First-principles data

1. RbTbCdTe3 (Cmcm): r2SCAN+SOC (remark: not the ground state; doubtful) largest single-site spin moment (m_max) 5.771 μ_B, maximum absolute m_orb over all atomic sites 0.414 μ_B
2. (110) ScAg₂Zn surface (P4mm, No. 99), film thickness 7.0 Å: PET-OMAD-S (machine-learned potential) specific surface energy 1.11 J m-2
3. (110) fluorite CeO₂ surface, film thickness 9.5 Å: r²SCAN ionization potential (IP) 5.02 eV; vs measured: CeO2 (Fm-3m): ionisation energy = 8.1 eV (film, (100) face, photoelectron spectroscopy)
4. Cu₈In (I4/mmm, No. 139): PET-OMat-S (machine-learned potential) minimum optical phonon frequency ω_min at the Γ point (imaginary modes negative) 103.8 cm⁻¹
5. Zr2ZnSi (C2), Nb substituting for Zr (next to 3 Si and 4 Zn), 1 in 14: GGA-PBEsol substitutional energy 0.66 eV
6. Cd3Zn5Te8 (Pmm2): r²SCAN lattice constant a 4.445 Å, unit-cell edge length b 8.904 Å, c 12.54 Å
7. TaW₃S₆Se₂ (P-6m2, No. 187): r2SCAN+D3(BJ) DOS within ~0.4 eV of EF 0.186 states/eV per atom
8. LaNi2Zn5, (010) film, about 7 Å thick (on the ordered crystal's own axes), with Mg for the outermost Zn: optB88-vdW WF 3.20 eV